Computed values

* orthorhombic TaW3S4Se4 [No. 44]: HSE06+D3(BJ) V/N 18.2 Å^3/atom
* monoclinic C2H8NO2P [No. 14]: rVV10 V/N 8.4 Å^3/atom
* monoclinic Sc5In2N7 (scandium indium nitride) [No. 12], C2/m atomic arrangement with 33% mixed pairs: DFT (r2SCAN) V/N 11.8 Å^3/atom
* tetragonal Ta8Si (tantalum silicide) [No. 139]: DFT-LDA V/N 16.9 Å^3/atom
* tetragonal IrNiSi (iridium nickel silicide) [No. 129], external pressure of 3 GPa: PET-OMat-S (machine-learned potential) V/N 12.4 Å^3/atom
* rhombohedral double perovskite Ba2BiSbO6: MACE-MPA-0 (machine-learned potential) V/N 16.3 Å^3/atom [lab value: volume = 15.66 Å³/atom (diffraction)]
* tetragonal PtS, ε_biax = -0.75% in the (001) plane: DFT (r2SCAN) V/N 18.5 Å^3/atom [lab value: unstrained PtS (P42/mmc): volume = 18.36 Å³/atom (diffraction)]
* cubic Kr [No. 229], external pressure of 2 GPa: r2SCAN+rVV10 V/N 35.4 Å^3/atom